Simulation summary

inyoite (CaB3O3(OH)5·4H2O)
functional: PBE
volume: 8.7 Å³ per atom

CsLu7Se11 [Cmce, No. 64]
functional: LAK
volume: 29.4 Å³ per atom
lab value: volume = 28.19 Å³/atom (293 K, diffraction)

alpha-niobium dioxide [I41/a, No. 88]
functional: r²SCANh
volume: 11.7 Å³ per atom
lab value: volume = 11.69 Å³/atom (diffraction)

C15 ScIr2 [Fd-3m, No. 227]
functional: PBEsol
volume: 16.4 Å³ per atom
lab value: volume = 16.53 Å³/atom (diffraction)

cobalt monoboride [Pnma, No. 62]
functional: B3LYP
volume: 7.7 Å³ per atom
lab value: volume = 7.86 Å³/atom (diffraction)

Zn2MoO4(TeO3) [P21, No. 4]
functional: revPBE
volume: 15.8 Å³ per atom
lab value: volume = 14.14 Å³/atom (293 K, diffraction)

IrSn2 [Fm-3m, No. 225]
functional: PET-OMat (a learned potential that was trained on PBE), at its own relaxed structure and not DFT's
volume: 22.2 Å³ per atom
lab value: volume = 21.22 Å³/atom (diffraction)

NbS2Cl2 [C2/m]
functional: HSE06+D3
volume: 20.6 Å³ per atom
lab value: volume = 21.75 Å³/atom (diffraction)

C12A7 [I-4, No. 82]
functional: MS2
volume: 14.5 Å³ per atom

marcasite ruthenium diphosphide
functional: vdW-DF-cx
volume: 14.4 Å³ per atom
lab value: volume = 14.42 Å³/atom (diffraction)

C15 LaPt2
functional: revPBE
volume: 20.6 Å³ per atom
lab value: volume = 19.63 Å³/atom (diffraction)

paratellurite (tellurium dioxide)
functional: vdW-DF2
volume: 16.6 Å³ per atom
lab value: volume = 14.70 Å³/atom (diffraction)